Formula	Space group	Case	measured	Functional	Result
B3 OZn	-	+1.2% axial strain in the [001] direction	unstrained OZn (P63mc): volume 11.90 Å³/atom (293 K, diffraction)	PET-OMAD-S (machine-learned potential)	atomic volume 11.8 Å^3/atom
BaLu<sub>2</sub>O<sub>4</sub>	Cmcm	-	-	vdW-DF	calculated E<sub>g</sub> (direct) 2.900 eV
InC<sub>3</sub>O<sub>6</sub>H<sub>3</sub>	R3m	-	-	DFT (r2SCAN)	lowest zone-center optical phonon frequency (negative if imaginary) 53.83 cm-1; direction-averaged optical dielectric constant 3.241; long-wavelength refractive index n<sub>∞</sub> averaged over polarisation directions 1.800; birefringence (n<sub>e</sub> − n<sub>o</sub>) -0.025
Co<sub>6</sub>GeSi<sub>2</sub>Zn<sub>3</sub>	Cmmm	-	-	hybrid DFT (HSE06)	DOS near E<sub>F</sub> (about ±0.4 eV) 0.358 states/eV per atom; modulus of rigidity (Hill average) 95.77 GPa; Young's modulus (Voigt–Reuss–Hill average) 248.3 GPa; highest Γ-point phonon frequency of the simulation cell 381.0 cm-1; mixing energy relative to Co<sub>2</sub>ZnSi and Co<sub>2</sub>ZnGe in the P4/mmm structure 8.345 meV atom⁻¹; VRH Poisson's ratio 0.296
La4NiPt3Zn2	Cm	-	-	PET-OMat-S (machine-learned potential)	atomic volume 22.5 Å^3/atom
CsRbTe	F-43m	-	-	DFT (PBEsol)	atomic volume 53.7 Å^3/atom
GeMg<sub>2</sub>O<sub>4</sub>	P-3m1	-	-	DFT (PBEsol)	Debye temperature from elastic constants 595.0 K
LaNiAl2	Cmcm	-	-	BEEF-vdW	E<sub>f</sub> -0.58 eV per atom